{"formula": "Al2B2P3Sb", "sg": "R3m, No. 160", "xc": "r2SCAN meta-GGA", "calculated band gap [eV]": 0.8}
{"formula": "In4Pd4BiSb3", "sg": "P-43m, No. 215", "xc": "r2SCAN meta-GGA", "density [g/cm³]": 8.758, "mean distance to the nearest neighbour [Å]": 2.799, "lattice constant a [Å]": 6.516, "mean distance from the Pd site to its 8 nearest neighbours [Å]": 2.822}
{"formula": "beta-GaS", "case": "+0.75% [0001] uniaxial strain", "xc": "rev-vdW-DF2", "calculated smallest direct gap [eV]": 1.501, "lab value": "unstrained GaS (P63/mmc): smallest direct gap = 3.05 eV"}
{"formula": "YZn2", "sg": "Imma, No. 74", "xc": "DFT (PBEsol)", "density of states within about 0.4 eV of the Fermi level [states/eV per atom]": 0.686, "shear modulus (Hill average) [GPa]": 42.98, "Young's modulus (Hill average) [GPa]": 108.4, "highest zone-centre vibration of the computed cell [cm⁻¹]": 206.1, "Poisson's ratio (Hill average)": 0.261, "longitudinal speed of sound in a polycrystal [km/s]": 4.569}
{"formula": "orthorhombic BaGeO3", "xc": "HSE06 hybrid DFT", "volume [Å³ per atom]": 17}
{"formula": "ZrWMo2Si8", "sg": "P4/mmm, No. 123", "xc": "HSE06 hybrid DFT", "calculated band gap [eV]": 0.0}
{"formula": "VPd2Pt", "sg": "P4/mmm", "xc": "HSE06 hybrid DFT", "volume [Å³ per atom]": 15}
{"formula": "TiSn2Se6", "sg": "C2/m, No. 12", "case": "-3% (001) biaxial strain", "xc": "PBEsol+DMFT", "calculated band gap [eV]": 0.0}
{"formula": "Hg4ZnSe2Te3", "sg": "Imm2", "xc": "HSEsol", "volume [Å³ per atom]": 30}
{"formula": "YRhC2", "sg": "Amm2, No. 38", "xc": "r2SCAN meta-GGA", "remark": "doubtful", "mean Fermi velocity [10⁵ m/s]": 3.696}
{"formula": "zinc-blende InN", "xc": "PET-OMAD-S (machine-learned potential)", "mean lattice thermal conductivity at 300 K [W/(m K)]": 99.30, "mean lattice thermal conductivity at 300 K with a single isotope of each element [W/(m K)]": 100.3, "lab value": "InN (P63mc): thermal conductivity = 120 W/(m K) (295 K)"}
{"formula": "CsAgHfF6", "sg": "P312, No. 149", "case": "+4.5% [1-100]/[11-20] shear strain", "xc": "r2SCAN meta-GGA", "remark": "without LO-TO splitting", "highest zone-center phonon frequency [cm⁻¹]": 576}